Computed values

wurtzite magnesium oxide [P6_3mc] by PBE → volume 12 Å³ per atom; vs measured: MgO (Fm-3m): volume = 9.35 Å³/atom (300 K, diffraction)
tetragonal Al2BAs3 [I-4m2] by PET-OMat-S (machine-learned potential) → volume 20 Å³ per atom
orthorhombic LiC [Immm], +0.8% biaxial strain in the (001) plane by PBEsol → volume 12 Å³ per atom; vs measured: unstrained LiC (Immm): volume = 11.99 Å³/atom (diffraction)
fcc palladium by LDA → volume 14 Å³ per atom; vs measured: volume = 14.71 Å³/atom (diffraction)
trigonal Pt2Al3 [P-3m1], at 10 GPa by r²SCAN → volume 15 Å³ per atom
ScInGaN3 [P3m1], +0.75% biaxial strain in the (0001) plane by PET-MAD-S 1.6+D3(BJ) (machine-learned potential) → volume 11 Å³ per atom
trigonal HfMoSi [P3m1] by PBE → volume 18 Å³ per atom
tetragonal CaZnO2 [I4_1/amd] by PBEsol → volume 12 Å³ per atom